Simulation summary

GGA-PBE run on platinum digermanide (space group Pnnm) finished: unit-cell edge length a = 5.828 Å, cell parameter along the b axis = 6.267 Å, lattice parameter c = 2.992 Å, calculated density = 10.34 g cm⁻³, mean nearest-neighbour (NN) spacing = 2.533 Å, shortest interatomic contact = 2.533 Å; vs experimental value: a = 5.779, b = 6.197, c = 2.914 Å (diffraction, on the paper's own axes)
GGA-PBE run on CoCu(11-20) surface (space group P-6m2), film 7.5 angstroms in thickness finished: work function φ = 4.43 eV
DFT-LDA run on Ti (space group Fm-3m) finished: density of states within about 0.2 eV of the Fermi energy = 1.671 states/eV per atom, average band velocity magnitude at EF = 3.583 10⁵ m/s
PBE+D3(BJ) run on YSbI6 (space group R3), two-dimensional structure, number of layers: 2 finished: ionization energy = 6.17 eV
PBE+rVV10L run on WReSe4 (space group Cm) finished: density of states within about 0.2 eV of the Fermi energy = 0.383 states/eV per atom
PET-OMat-S (machine-learned potential) run on PbSi3Sn4 (space group Cm) finished: formation enthalpy = 0.21 eV per atom
rSCAN run on thenardite (disodium sulfate) (space group Fddd), (010) surface plane, film 7.3 angstroms in thickness finished: ionization energy = 6.74 eV
r²SCAN run on thiospinel nickel cobalt sulphide finished: mean atomic volume = 14.3 Å³ per atom
GGA-PBE run on alpha-lithium aluminium oxide (space group R-3m), neutral Va_Li center, cell size N_atoms = 28 finished: calculated largest spacing between adjacent energy levels near the Fermi level = 6.494 eV, calculated energy gap between occupied and unoccupied states = 0.000 eV
SevenNet-0 (machine-learned potential) run on LaSi2NbO8 (space group I-4m2) finished: bulk modulus B = 170 GPa
GGA-PBE run on CuCo2BiO4 (space group P-1), Mn_Cu center, 1 out of 4 finished: density of states within about 0.4 eV of the Fermi energy = 0.291 states/eV per atom, spin polarisation near the Fermi level = 8.69 %, net spin magnetisation per cell = 3.469 μ_B, maximum site-projected spin moment = 3.844 μ_B
DFT-LDA run on SnSi7C4Ge4 (space group P3m1), Ga_Si center (site 4 of 7), doped with 4.76% gallium finished: density of states within about 0.4 eV of the Fermi energy = 0.105 states/eV per atom
GGA-PBEsol run on rutile ruthenia(001) surface, film 6.2 angstroms in thickness finished: density of states within about 0.2 eV of the Fermi energy = 0.572 states/eV per atom
GGA-PBE run on CaCl2 (space group Fm-3m), (110) surface, 4.7 Å film (remark: doubtful: it includes the strain energy of another functional's geometry) finished: specific surface energy = 0.14 J m-2
GGA-PBEsol run on InAl3O6 (space group R3), neutral Va_Al center (site 2 of 3), supercell size: 40 atoms, reference: pure elements finished: formation energy = 12.02 eV
GGA-PBE run on FeNiB2(010) surface (space group Amm2), film 4.4 angstroms in thickness finished: specific surface energy = 2.93 J m-2